DFT results

Task: estimate the DFT-PBE result for vacancy-ordered double perovskite Cs$_{2}$MoCl$_{6}$.
Answer: calculated E$_{gap}$ 0.0 eV

Task: estimate the HSE06@PBE result for O6 Pb2 Sn1 Zr1 (Cm) ((001) in-plane biaxial strain of +1.2%).
Answer: calculated E$_{gap}$ 3.7 eV

Q: What does vdW-DF give for Co1 Cu1 (P-6m2) ((10-10) in-plane biaxial strain of -1.6%)?
A: The calculated E$_{gap}$ is 0.0 eV.

Q: What does r2SCAN+rVV10 give for molybdite (MoO$_{3}$)?
A: The calculated E$_{gap}$ is 2.0 eV.
When it is measured, the optical gap is 3.1 eV (commercial sample, approximate, optical absorption edge).

Q: What does SCAN give for SbSe2 (C2/c)?
A: The calculated E$_{gap}$ is 0.3 eV.

Task: estimate the DFT-PBE result for C1 P2 Sc2 Zn2 (P-6m2) ((0001) in-plane biaxial strain of -3.6%).
Answer: calculated E$_{gap}$ 0.0 eV

Q: What does B3LYP give for CuAu-ordered Ga2SbAs (P-4m2)?
A: The calculated E$_{gap}$ is 0.9 eV.
In experiments on GaAs0.5Sb0.5 (alloy, F-43m), the band gap is 0.81 eV.

Task: estimate the PBE0@PBE result for C3 Si1 (R3m).
Answer: calculated E$_{gap}$ 3.0 eV

Q: What does PBE+D3(BJ) give for Bi3SbTe6 (Pm)?
A: The calculated E$_{gap}$ is 0.2 eV.

Q: What does DFT-PBEsol give for Al1 In1 N2 (P3m1) (in the unit cell of GaAlN$_{2}$)?
A: The calculated E$_{gap}$ is 0.9 eV.
In experiments on Al0.5In0.5N (alloy, wurtzite, P63mc), the optical gap is 2.56 eV (film, sputtered on sapphire, degenerate n-type 10^20-10^21 cm-3, Burstein-Moss shifted).

Task: estimate the HSE06@PBE result for InGa2AlO6 (Cm).
Answer: calculated E$_{gap}$ 4.0 eV

Q: What does HSE06@PBE give for a two-dimensional crystal of Bi1 Sb5 Te9 (uniaxial strain of +2% in the sheet plane, transverse to the shortest primitive vector)?
A: The calculated E$_{gap}$ is 0.9 eV.

Task: estimate the vdW-DF-C09 result for Li2CrF6 (P42/mnm).
Answer: calculated E$_{gap}$ 0.0 eV

Task: estimate the DFT (LDA) result for Ge1 Ni2 Si1 (Pmm2) (+2.4% strain along the [100] axis, no transverse cell relaxation).
Answer: calculated E$_{gap}$ 0.0 eV

Task: estimate the DFT-HSE06 result for Ge5 N8 Sn1 (Pm) ((100) in-plane biaxial strain of -0.5%).
Answer: calculated E$_{gap}$ 2.8 eV

Task: estimate the DFT-PBEsol result for Ba1 Bi4 Hf2 Pd4 Sr1 (R3m).
Answer: calculated E$_{gap}$ 0.0 eV

Task: estimate the DFT-r2SCAN result for F1 H3 Hg1 Mg1 (Amm2).
Answer: calculated E$_{gap}$ 0.6 eV

Q: What does GW (G0W0 from PBE) give for H3 Li2 Na1 (P-3m1) (ε_[11-20] = +1%, uniaxial)?
A: The calculated E$_{gap}$ is 5.8 eV.

Task: estimate the DFT-r2SCAN result for Ca1 Mo1 O6 Ti1 (P312) (ε_[0001] = -1%, uniaxial).
Answer: calculated E$_{gap}$ 3.0 eV

Task: estimate the DFT-PBE result for Ag1 Al3 La1 (I4mm).
Answer: calculated E$_{gap}$ 0.0 eV

Task: estimate the DFT-PBE result for O2 S1 Sm1 Ti1 (P4/mmm).
Answer: calculated E$_{gap}$ 0.0 eV

Q: What does DFT (LDA) give for Ca1 Ge2 Pd2 (I4/mmm) (at 8 GPa)?
A: The calculated E$_{gap}$ is 0.0 eV.
Measurements on Ca1 Ge2 Pd2 (I4/mmm) at ambient pressure find a band gap of 0 eV (a metal, no gap).

Task: estimate the PBE+D3(BJ) result for Mo3 Re1 S8 (Pmm2) ((010) in-plane biaxial strain of -1%).
Answer: calculated E$_{gap}$ 0.0 eV

Q: What does rSCAN give for Fe1 O6 Pb2 Ta1 (C2/m)?
A: The calculated E$_{gap}$ is 1.2 eV.